First-principles data

We ran r²SCAN on cubic Zr-Bi compound Zr4Bi3 (No. 220) and found that its G-modulus is 52.3 GPa, its E is 133 GPa, its lateral contraction ratio ν is 0.27, its calculated density is 9.59 g/cm3, its bulk modulus (K) is 97.8 GPa and its universal anisotropy index (5G_V/GR + KV/KR − 6) is 0.40.

We ran HSE on ullmannite NiSSb and found that its calculated fundamental gap including spin–orbit effects is 0.00 eV. Experiment gives it a band gap of 0 eV (metallic, no gap).

We ran r²SCAN on tetragonal Ca-Co-Ga compound CaCoGa3 (No. 107) and found that its electric field gradient Vzz at Ca is 1.69 ×10²¹ V/m², its asymmetry parameter η of the Ca EFG tensor is 0.07, its absolute value of eQV_zz/h at the calcium nucleus is 1.66 MHz, its maximum calcium nuclear quadrupole resonance (NQR) frequency is 0.356 MHz, its electric field gradient Vzz at Co is 2.56 ×10²¹ V/m² and its asymmetry parameter η of the Co EFG tensor is 0.15.

When monoclinic lanthanum carbide LaC (No. 12) is calculated with r²SCAN, the unscreened plasma frequency is 2.66 eV, the Fermi velocity vF (rms) is 3.68 ×10⁵ m/s, the ρ0 × λ is 27.1 ×10⁻¹⁶ Ω m², the plasma frequency along the direction where it is lowest is 2.40 eV, the maximum plasma frequency is 3.12 eV and the best-axis ρλ is 21.3 ×10⁻¹⁶ Ω m².

When C8H12Br4CuN6 (P21/c) is calculated with HSE, the calculated bandgap energy is 2.30 eV.

We ran r2SCAN+rVV10 on tetragonal strontium cobalt phosphide SrCoP (No. 129) and found that its N_4d(EF) of Sr in states/(eV·Sr atom) is 0.36, its N_3d(EF) of Co in states/(eV·Co atom) is 0.52 and its N_3p(EF) of P in states/(eV·P atom) is 0.23.

We ran r²SCAN on trigonal lead chromium plutonium oxide PbCrPuO6 (No. 163) and found that its volume is 14.4 A^3/atom.

We ran r²SCAN on hexagonal AsBiHf4P2 (No. 187) and found that its mean atoms-in-molecules (AIM) charge on Hf is 1.66 e, its mean atoms-in-molecules (AIM) charge on Bi is -1.17 e, its mean atoms-in-molecules (AIM) charge on As is -1.52 e and its mean atoms-in-molecules (AIM) charge on P is -1.97 e.

When monoclinic nickel chromium telluride NiCrTe2 (No. 14) is calculated with r2SCAN+rVV10, the number of electrons in occupied 5p states per Te atom is 4.3 and the occupied Te 5p band center relative to the Fermi level is -3.50 eV.

When monoclinic sodium lanthanum bismuth selenide Na2LaBiSe4 (No. 10) is calculated with r2SCAN+rVV10, the formation energy per atom is -1.43 eV per atom.

When hexagonal Ca-Ru compound CaRu2 (No. 194) is calculated with r²SCAN, the formation energy per atom is 0.07 eV per atom.

We ran r²SCAN on Ca2Cu2Zn15 (R-3m) and found that its volume-normalised absorption cross-section of a small spherical particle in water over 400–700 nm is 13 μm²/μm³ and its volume-normalised absorption cross-section of a small spherical particle in water over 700–1350 nm is 3.1 μm²/μm³.